Task: estimate the PET-MAD-S 1.6+D3(BJ) (machine-learned potential) result for matlockite-type SrFCl.
Answer: volume 19.6 Å³/atom
In experiments on it, the volume is 19.74 Å³/atom (diffraction).

Task: estimate the LDA result for cubic MgF₂ (Pa3̄).
Answer: lowest optical phonon at the zone centre (negative if imaginary) 117.1 cm⁻¹, mean electronic relative permittivity 2.112, long-wavelength refractive index (mean over directions) 1.453 and birefringence (extraordinary less ordinary index) 0.000
In the lab, MgF2 (P42/mnm) shows a refractive index of 1.37 (at 2300 nm) and a size of the birefringence of 0.012 (single crystal, at 589.3 nm). In the lab, MgF2 (rutile, P42/mnm) shows an electronic permittivity of 1.9.

Q: What does PBEsol give for cubic VNaKF₆ (F4̄3m) ((001) in-plane biaxial strain of -1%)?
A: The net magnetic moment is 0.11 μB/atom.

Q: What does AM05 give for hexagonal AlAg (P6̄m2)?
A: The density of states within about 0.2 eV of the Fermi level is 0.237 states/eV per atom and the mean Fermi velocity is 9.967 10⁵ m/s.

Task: estimate the TPSS result for orthorhombic SnTiPb₂O₆ (Amm2) (remark: doubtful: the cell's symmetry or starting geometry may have kept it from a lower structure).
Answer: hole mass (harmonic mean over directions) 0.621 m_e

Q: What does HSE06@PBE give for monoclinic ordered InTe₀.₅S₀.₅ (Cm)?
A: The theoretical band gap is 1.23 eV.

Q: What does rVV10 give for hexagonal ordered W₀.₅Mo₀.₅Te₂ (P6̄m2)?
A: The shear modulus (Hill average) is 27.72 GPa, the Young's modulus (Hill average) is 67.69 GPa, the elastic constant C11 is 117.3 GPa, the elastic constant C12 is 28.56 GPa and the elastic constant C13 is 14.21 GPa.

Q: What does LDA give for orthorhombic ReWO₆ (Pmma) (remark: doubtful)?
A: The density of states within about 0.4 eV of the Fermi level is 0.212 states/eV per atom.

Task: estimate the PBE result for rutile MoO₂ (P4₂/mnm) (initially P21/c).
Answer: volume 11.6 Å³/atom
In experiments on MoO2 (P42/mnm), the volume is 11.02 Å³/atom (diffraction).

Task: estimate the MACE-MPA-0 (machine-learned potential) result for trigonal TiBi₂LaO₆ (P3m1) (remark: without LO-TO splitting).
Answer: highest zone-center phonon frequency 600 cm-1

Task: estimate the PBEsol result for Zr3GeO8 (P4/mmm) (remark: doubtful: the gap is so narrow that the bands may be crossed or inverted).
Answer: theoretical smallest direct gap 0.158 eV

Task: estimate the SevenNet-l3i5 (machine-learned potential) result for tetragonal SnPb₃STe₃ (P4/mmm) ((001) in-plane biaxial strain of -0.5%).
Answer: volume 32.5 Å³/atom

Task: estimate the PBEsol result for orthorhombic Ti₃SrBa₂O₉ (Cmmm) ((001) in-plane biaxial strain of -1%).
Answer: theoretical smallest direct gap 1.912 eV

Task: estimate the PBE result for trigonal Mn₄Mg₂S₅Se (P3m1) (remark: doubtful).
Answer: formation energy -0.79 eV/atom

Q: What does PBE give for tetragonal Co₁₀B₄CTe (I422) ((001) in-plane biaxial strain of -2%)?
A: The density of states within about 0.4 eV of the Fermi level is 0.955 states/eV per atom, the spin polarisation near the Fermi level is -20.90 %, the largest spin moment on one atom is 0.367 μB, the energy relative to the unstrained cell is 9.058 meV/atom and the mean in-plane stress, positive in tension is -7.763 GPa.

Task: estimate the PBEsol result for rhombohedral Ni₂CoRu (R3̄m).
Answer: formation energy 0.14 eV/atom